Computed values

With HSE06, we obtain for Cd3Te4Tl2 in No. 72 a computed bandgap of 1.06 eV.
Calculations on HgS3Te in No. 14 (reaction: uptake_O2) with the RPA on a reaction (on r2SCAN's orbitals) yield an energy released by reactive uptake of O2 in the random-phase approximation of 3.59 eV per molecule.
With r2SCAN, we obtain for BaCuO5Sm2 in No. 127 a heat of formation of -2.92 eV per atom.
Calculations on Al2As4Ca3 in No. 15 with r2SCAN+rVV10 yield a mean time between polar phonon emissions by a hot electron of 9.6 fs, a hot-electron cooling rate via polar phonon emission of 2.354 eV/ps, a hot-electron mass of 1.004 m_0, a hot-hole polar optical phonon emission time of 15.1 fs, an energy relaxation rate of a hot hole from polar optical phonon (POP) scattering of 1.531 eV/ps and an effective mass of hot holes of 0.404 m_0.
With r2SCAN+U, we obtain for GeMnNi2O6 in No. 193 an atomic volume of 10.6 Å^3/atom.
Calculations on Bi3In5Sn in No. 215 with r2SCAN+rVV10 yield a net spin moment of 0.00 Bohr magnetons per atom.
With r2SCAN, we obtain for the (001) AuCsGeS4 surface in No. 136 a surface energy γ of 0.14 J/m^2.
With r2SCAN, we obtain for O7Se2Tl2 in No. 1 a shear modulus of elasticity of 8 GPa and a Young's modulus E of 20 GPa.
With r2SCAN, we obtain for NbO(PO4) in I-4m2 an atomic volume of 11.7 Å^3/atom. In the lab, NbO(PO4) (P4/n) shows a volume of 11.97 Å³/atom (diffraction).
Calculations on CoPd6AuSe4S4 in P-4 with PBEsol yield a D_calc of 7.72 g cm⁻³, an E_compound − E_competing phases of 112 meV per atom and a density of states at the Fermi energy of 0.28 per eV per atom.
Calculations on V2Cr2GaAl in P3m1 (double counting: fixed, bands: r2scan, kelvin: 600) with r2SCAN+DMFT at 600 K with a fixed double counting, paramagnetic yield a charge gap of the paramagnetic DMFT solution of 0.0 eV, a local magnetic moment at long times in dynamical mean-field theory of 1.65 Bohr magnetons and a DMFT instantaneous local magnetic moment of 2.6 Bohr magnetons.
Calculations on Ge5Nb in No. 63 with r2SCAN yield a net spin moment of 0.00 Bohr magnetons per atom.
Calculations on N5NbWZr in No. 36 with r2SCAN yield an atomic volume of 13.2 Å^3/atom.
Calculations on Ca5CAs2 in P21/c with r2SCAN yield a heat of formation of -0.79 eV per atom.
Calculations on SiW in No. 129 with the RPA on the bulk modulus (on r2SCAN's orbitals) yield a random phase approximation (RPA) bulk modulus B of 248 GPa.
With r2SCAN, we obtain for barium dimolybdate in No. 14 an atomic volume of 15.2 Å^3/atom.
With r2SCAN, we obtain for AlCrV in No. 156 a heat of formation of -0.17 eV per atom.
With r2SCAN+U, we obtain for FeO4Os in No. 30 a computed minimum vertical gap between the valence and conduction bands of 0.50 eV.
With r2SCAN, we obtain for Co7NiPt2 in No. 123 an atomic volume of 11.9 Å^3/atom.
With r2SCAN, we obtain for Ba2O8S2 in No. 6 an atomic volume of 16.1 Å^3/atom. Experiment gives Ba2O8S2 (Pnma) a volume of 14.44 Å³/atom (diffraction).
With HSE06, we obtain for As2O7SrTl2 in No. 166 a computed bandgap of 4.97 eV.
Calculations on disilicon dinitride oxide in No. 36 with derived from diffusion Monte Carlo on cohesion (with LDA's fixed nodes) and from the RPA on formation and cohesion (on r2SCAN's orbitals) yield an amount by which the random phase approximation underestimates the cohesive energy of 0.27 eV per atom.
With r2SCAN+U, we obtain for H3Mn4O8 in No. 1 an atomic volume of 8.5 Å^3/atom.
With r2SCAN, we obtain for LiO2Ti in No. 141 an atomic volume of 8.6 Å^3/atom.
Calculations on Cr2GeO5 in No. 2 with r2SCAN+U yield a largest atomic magnetic moment of 2.42 Bohr magnetons, a saturation magnetization of 0.00 T and an energetic preference for ferromagnetism over the lowest-lying alternative ordering of -27 meV per magnetic atom.
With r2SCAN, we obtain for BCCr3 in No. 62 a shear modulus of elasticity of 138 GPa and a Young's modulus E of 335 GPa.
Calculations on AlFe2Ga4 in No. 127 with r2SCAN yield a largest atomic magnetic moment of 2.47 Bohr magnetons, a saturation magnetization of 0.00 T, a magnitude of the spin polarisation of the Fermi-level density of states of 0.00 % and an energetic preference for ferromagnetism over the lowest-lying alternative ordering of -34 meV per magnetic atom.
Calculations on BOs5Re4 in No. 187 with r2SCAN yield a shear modulus of elasticity of 239 GPa and a Young's modulus E of 599 GPa.
With r2SCAN, we obtain for the (11-20) surface of Mn3CuGa2 in P-3m1 a vacuum work function of 4.47 eV.
Calculations on Bi4TeS5 in R3m with r2SCAN+rVV10 yield an atomic volume of 27.5 Å^3/atom.
Calculations on Si2W5 in No. 123 with r2SCAN yield a heat of formation of -0.12 eV per atom.
Calculations on Cr2PdRb2Te4 in No. 69 with HSEsol yield a net spin moment of 0.00 Bohr magnetons per atom.